SrCd in Pm-3m, (110) face, 16.9 Å slab by WC => calculated bandgap energy 0.00 eV
SnPbSi₄C₅Ge in Cm by DFT-LDA (remark: doubtful: the cell and its end members may not have kept one structure) => formation energy referenced to the Cm phases of Sn₂Si₄C₅Ge and Pb₂Si₄C₅Ge 20.22 meV/atom
Zr₂SSe₂Te in Pm by vdW-DF-C09 (remark: doubtful: it includes the strain energy of another functional's geometry) => formation energy -1.39 eV/atom
Ta₂Mo₈Ge₃Si₃ in C2 by PET-OMat-S (machine-learned potential) => mean atomic volume 15.2 Å³ per atom
Na3VO4 in I-42m, Sn substituting for V, 1 in 4 by PBE+U => total magnetic moment per cell 1 Bohr magnetons, highest spin moment of any atom 0.164 Bohr magnetons
CdSb₂ in Pna2₁, (100) face, 22.7 Å slab by r2SCAN meta-GGA => electron affinity χ 3.56 eV
CaZn₂As₂ in P-3m1, (11-20) face, 6.3 Å slab by PBE+D3 (remark: doubtful: it includes the strain energy of another functional's geometry) => surface energy γ 0.91 J m⁻²
Mg3CdTe4 in P-43m by PW91 => calculated largest energy gap near the Fermi level 1.758 eV, calculated E_gap (HOMO-LUMO) 1.758 eV [measured: Mg3CdTe4 (alloy, F-43m): band gap 2.8 eV (film)]
Ga3AsSb2 in P3m1, (11-20) surface, 8.6 Å film by DFT (PBE) => surface energy γ 0.43 J m⁻²
rock-salt PbTe in Fm-3m, (001) surface, 9.7 Å film by DFT (PBEsol) => ionization potential 4.52 eV [measured: PbTe (Fm-3m): ionisation energy 5 eV (photoemission threshold)]
InSbSe₃, two-dimensional structure by HSE06 hybrid DFT (remark: doubtful) => ionization potential 5.64 eV
anti-CdI2-type tantalum hemicarbide, (11-20) face, 7.7 Å slab by DFT (PBEsol) => DOS near EF (about ±0.2 eV) 0.635 states/eV per atom
YGaAl₂O₆ in R32 by DFT (PBE) => formation energy -2.75 eV/atom
ScAlO₃ (scandium aluminate) in R32, nitrogen dopant on an oxygen site (next to 2 Al and 2 Sc), 1 out of 24 by DFT (PBE) => total magnetic moment per cell 1 Bohr magnetons, highest spin moment of any atom 0.548 Bohr magnetons
CoPtSi₂ in Pmc2₁, indium dopant on a silicon site (next to 4 Co, 2 Pt and 2 Si), 12.5% In substitution by DFT (PBEsol) => DOS near EF (about ±0.4 eV) 0.341 states/eV per atom
Na3AsS4 in P-421c, (001) surface, 18.0 Å film by DFT (PBEsol) (remark: doubtful: it includes the strain energy of another functional's geometry) => surface energy γ 0.31 J m⁻²
LiSrAl₂InP₄ in P-42m by DFT (PBE) => average electron effective mass 0.13 m_0
La2HgPbSi2 in Imm2 by DFT (PBEsol) => mean atomic volume 25.2 Å³ per atom
Bi₅SbTe₉ in Cm, two-dimensional structure, 2 ML by r2SCAN+D3(BJ) (remark: doubtful) => electron affinity χ 4.33 eV
Rh2LiAuPb8 in P422 by PET-OMAD-S (machine-learned potential) => K0 66 GPa
Pt2Mo-type VNi₂, (010) face, 8.8 Å slab by DFT (PBE) => calculated bandgap energy 0.00 eV
tetragonal stannous oxide, two-dimensional structure, 4 ML by r2SCAN+D3(BJ) => cleavage energy Ecl 0.51 J m⁻²
Sb₂SSeTe in R3m, two-dimensional structure, 2 ML by HSE06@PBE (remark: doubtful) => ionization potential 5.97 eV
MoNiSi in F-43m, (110) face, 5.9 Å slab by r2SCAN meta-GGA => highest spin moment of any atom 0.001 Bohr magnetons
quartz (silicon dioxide) in P3₁21, (0001) face, 11.0 Å slab by HSE06@PBE => calculated bandgap energy 5.55 eV [measured: bulk SiO2 (quartz, P3121): band gap 9.0 eV (approximate)]
GaAlS₃ in C2/m, (010) face, 5.4 Å slab by PW91 (remark: doubtful: the cells may differ in a second way, such as a distortion that only some of them made, so their differences needn't come from the stated change) => ionization potential 5.86 eV
GeSiO4 in P21/c, (001) surface, 4.7 Å film by r2SCAN meta-GGA => ionization potential 8.53 eV
shandite-type Ni₃In₂S₂, neutral vacant indium site (8-fold site), supercell of 28 atoms by DFT (PBE) => DOS near EF (about ±0.4 eV) 0.500 states/eV per atom
MgCdZnO₃ in Cm by HSE06@PBE => calculated bandgap energy 2.33 eV
K₂TaNbO₆ in Imm2 by PET-MAD-S 1.6 (machine-learned potential) => mean atomic volume 12.9 Å³ per atom
rock salt magnesium sulphide, neutral interstitial copper, 32-atom simulation cell, Mg-rich chemical potentials by PET-OMAD-S (machine-learned potential) => E_f 1.99 eV
In₂GaSb₃ in Imm2 by DFT (PBEsol) => K0 45 GPa